compound	space group	system	theory	remark	volume [Å³/atom]	lab value
BeHg5Se4Te2	P3m1	-	GGA-PBEsol	-	28.7	-
NiAs2	C2/c	-	r²SCAN	-	17.6	NiAs2 (Pnnm): volume 16.29 Å³/atom (diffraction)
FePt2Ni2	C2/m	-	HSE	-	13.4	-
MgAu2Se4	I41/a	-	PBEsol0	-	21.5	-
NbCu2	Immm	-	PET-MAD-S 1.6 (machine-learned potential)	doubtful: it relaxed to a cell whose proportions differ from the given one's by over 8%	13.7	-
YAuSi	P63mc	-	OFR2	-	20.2	volume 20.03 Å³/atom (diffraction)
Ti8NbVCo2	I4/mmm	(001) in-plane biaxial strain of +1%	MACE-MPA-0 (machine-learned potential)	-	15.5	-
CuScCl4	I-4	-	PET-OMat-S (machine-learned potential)	-	29.7	-
Y2Sb	P4/nmm	-	r²SCAN	-	28.3	-
Zr3TiO	Pm-3m	-	GGA-PBEsol	-	17.4	-
H2AsPZrO6	P3	-	optPBE-vdW	-	13.3	-
NaIrTe2	P63/mmc	(0001) in-plane biaxial strain of -0.75%	PET-OMat-S (machine-learned potential)	-	26.4	-
zinc-blende cadmium telluride	F-43m	+2% axial strain in the [001] direction	r²SCAN	-	35.4	unstrained CdTe (F-43m): volume 34.01 Å³/atom (diffraction)
BiSAt	P21/m	+1.5% axial strain in the [100] direction	PET-MAD-S 1.6+D3(BJ) (machine-learned potential)	-	35.6	-
Te4Bi3AsSe2	Cm	-	optPBE-vdW	-	33.1	-
CaMo2O4	Cmcm	-	HSE	-	11.1	-
M'-type yttrium tantalate	-	-	GGA-PBEsol	-	12.1	volume 12.21 Å³/atom (diffraction)
MoNi3	Pm-3n	-	rev-vdW-DF2	-	11.9	MoNi3 (Pmmn): volume 11.90 Å³/atom (diffraction)
PbGaAlSe4	P4/nbm	-	MS0	-	26.9	-
ZrTaSi	I4/mmm	-	r2SCAN+SOC	-	18.1	-
ScAgZnAl	F-43m	-	DFT-LDA	-	16.0	-
InSnP	F-43m	-	HSE	-	27.3	-
Hf2InN	P63/mmc	(11-20) in-plane biaxial strain of +3%	PET-MAD-S 1.6 (machine-learned potential)	-	17.6	-
MgZn3O4	Cmmm	-2.4% uniaxial strain along [100]	r²SCAN	-	9.6	-
CaTi2O4	Cmcm	-	GGA-PBEsol	-	10.5	volume 10.87 Å³/atom (diffraction)
TiAlMoNi	Cmm2	-	DFT-LDA	-	13.3	-
PtCu	P4mm	-	HSE12	-	13.5	-
Ca3AgAl3Sn2	P-62m	-	r²SCAN	-	23.4	-
NaTaN2	R-3m	pressure: 2.5 GPa	MACE-MPA-0 (machine-learned potential)	-	12.1	-
CaPtGe	P63/mmc	-	r²SCAN	-	21.3	CaPtGe (Pnma): volume 19.59 Å³/atom (diffraction)
SrAu4Ag	F-43m	-	BLYP	-	22.8	-
Ca3MgAg2	P4/mmm	-	r²SCAN	-	27.1	-